Calculations on Ga5AlN6 (P31m) with DFT-PBEsol yield a computed smallest direct gap of 2.263 eV. Calculations on Sc2Sb2S3Te3 (Cm) with PBE+D3(BJ) yield a computed smallest direct gap of 0.969 eV. When bulk Ag3PS4 (Pmn21) is measured, the band gap is 2.43 eV (powder, diffuse reflectance). With PBE0@PBE, we obtain for silver tetrathiophosphate(100) (Pmn2$_{1}$) (thickness t = 11.3 Å) a computed smallest direct gap of 3.638 eV. Calculations on the (11-20) surface of CuPt-ordered GaAlAs2 (R3m) (6.1 Å film) with DFT-PBE yield a computed smallest direct gap of 0.527 eV. With HSE06@PBE, we obtain for In$_{2}$GaP$_{2}$As(010) (Imm2) (thickness t = 6.1 Å) a computed smallest direct gap of 1.429 eV. In experiments on bulk SiO2 (P42/mnm), the optical gap is 8.75 eV (single crystal, 290 K, optical absorption threshold). With DFT (r2SCAN), we obtain for alpha-cristobalite silicon dioxide(100) (P4$_{1}$2$_{1}$2) (thickness t = 10.1 Å) a computed smallest direct gap of 3.038 eV. With HSE06@PBE, we obtain for Mg$_{2}$H$_{2}$O$_{3}$ (P$\bar{3}$m1) a computed smallest direct gap of 6.003 eV. With DFT-PBEsol, we obtain for KH$_{2}$N(100) (P4$_{2}$/ncm) (thickness t = 7.4 Å) a computed smallest direct gap of 1.996 eV.